(110) AlRu2Sc3 surface in P4/mmm, 9.1-Å-thick slab by PET-MAD-S 1.6 (machine-learned potential) => surface energy γ 1.92 J/m^2
ordered In2S1.5Se1.5 in Cm, neutral missing indium atom (site 4 of 4), 30-atom supercell, referenced to the pure elements by PET-OMat-S (machine-learned potential) => ΔE_f 3.24 eV
Al8Mo2Ti in Cm, substitutional zirconium impurity at the titanium site, 1/5 substitution by r2SCAN meta-GGA => electronic density of states near the Fermi level (within about 0.4 eV) 0.399 states/eV per atom
V2PdTe6 in C2/m by rVV10 => formation energy -0.25 eV per atom
Ge3Si8C in Cm by r2SCAN meta-GGA => a-axis lattice constant 8.886 Å, length of lattice vector b 3.765 Å, c-axis length 14.93 Å
ordered Cd0.375Hg0.375Zn0.25Se in Cmm2, substitutional phosphorus impurity at the selenium site (next to 2 Cd, 1 Hg and 1 Zn), 1/16 substitution by HSE06 hybrid DFT (remark: doubtful: it includes the strain energy of another functional's geometry) => substitution energy 2.36 eV
BiTe2Br4 in P-1, I substituting for Te (site 2 of 2), 1 in 8 by r2SCAN+rVV10 => substitution energy 0.10 eV
NbSiSe in P4/nmm, sheet, 2 layers by rVV10 => cleavage energy E_cl 0.51 J/m^2
MgPd2Cu in P4/mmm, neutral C interstitial, 32-atom cell, from the pure elements by BEEF-vdW (remark: doubtful: it includes the strain energy of another functional's geometry) => ΔE_f 2.54 eV
zircon-type VScO4, substitutional copper impurity at the vanadium site, 1/8 substitution by revPBE0 => theoretical largest energy gap near the Fermi level 2.627 eV, theoretical energy of the lowest unoccupied state relative to the highest occupied state 2.468 eV [observed: undoped VScO4 (I41/amd): optical gap 3.49 eV (77 K, lowest band of the luminescence excitation spectrum)]
(110) NiRh2Ge surface in Fm-3m, 4.2-Å-thick slab by r2SCAN meta-GGA => theoretical band gap 0.00 eV
orthorhombic AgCNS, substitutional indium impurity at the silver site, 1/8 substitution by GW (G₀W₀@r2SCAN) => theoretical largest energy gap near the Fermi level 4.050 eV, theoretical energy of the lowest unoccupied state relative to the highest occupied state 4.050 eV [observed: AgCNS (C2/c): band gap 3.4 eV (powder, nanostructure, diffuse reflectance)]
YScAsTe in R3m, (11-20) surface, 6.0 Å film by HSE06 hybrid DFT => electronic density of states near the Fermi level (within about 0.2 eV) 0.468 states/eV per atom
(100) MnKCl3 surface in P4/mbm, 10.3-Å-thick slab by PBEsol+DMFT (remark: not the ground state) => maximum long-time d-shell magnetic moment in the paramagnetic phase 4.872 μB, largest instantaneous d-electron local moment 4.885 μB
(10-11) Nb2Ta2C3 surface in R-3m, 10.7-Å-thick slab by r2SCAN meta-GGA (remark: doubtful: the cells may differ in a second way, such as a distortion that only some of them made, so their differences needn't come from the stated change) => surface energy γ 3.03 J/m^2
ordered In0.5Ga0.5As0.5P0.5 in P1 by HSE06 hybrid DFT => shear sound speed (polycrystalline) 2.539 km s⁻¹, Debye temperature from elastic constants 286.9 K
Al6CuNi3Ru2 in P4mm, neutral copper-on-aluminum antisite (site 1 of 6), calculated in a cell of 48 atoms by r2SCAN meta-GGA => electronic density of states near the Fermi level (within about 0.4 eV) 0.437 states/eV per atom
(001) Al2NiSc surface in Cmcm, 10.0-Å-thick slab by HSE06 hybrid DFT => electronic density of states near the Fermi level (within about 0.2 eV) 0.408 states/eV per atom
Ga3NiSr in I4mm, neutral missing gallium atom (5-fold site), 25-atom supercell, referenced to the pure elements by SevenNet-l3i5 (machine-learned potential) => ΔE_f 1.11 eV
CoPSe in Pca21, substitutional silicon impurity at the phosphorus site, 1/8 substitution by HSE06 hybrid DFT => theoretical largest energy gap near the Fermi level 1.443 eV, theoretical energy of the lowest unoccupied state relative to the highest occupied state 0.000 eV
Y5LaSbAs5 in P1 by MS-PBEl (remark: doubtful: it includes the strain energy of another functional's geometry) => energy of mixing ΔE_mix (reference states: LaY5Sb6 and LaY5As6, both in space group C2/m) 15.05 meV/atom
HfZr2TiN4 in P4mm by MS-PBEl => electronic density of states near the Fermi level (within about 0.2 eV) 0.358 states/eV per atom
Pb6S4SeTe in Cm, substitutional bromine impurity at the sulfur site (site 4 of 4), 1/12 substitution by r2SCAN+rVV10 => a-axis lattice constant 14.94 Å, length of lattice vector b 4.234 Å, c-axis length 12.93 Å, ⟨d⟩ from the doped site to its 5 NNs 3.257 Å, relative change in volume per atom 0.836 %
(10-10) SnFrAs surface in P63mc, 7.3-Å-thick slab by HSE06 hybrid DFT => ionisation energy 2.97 eV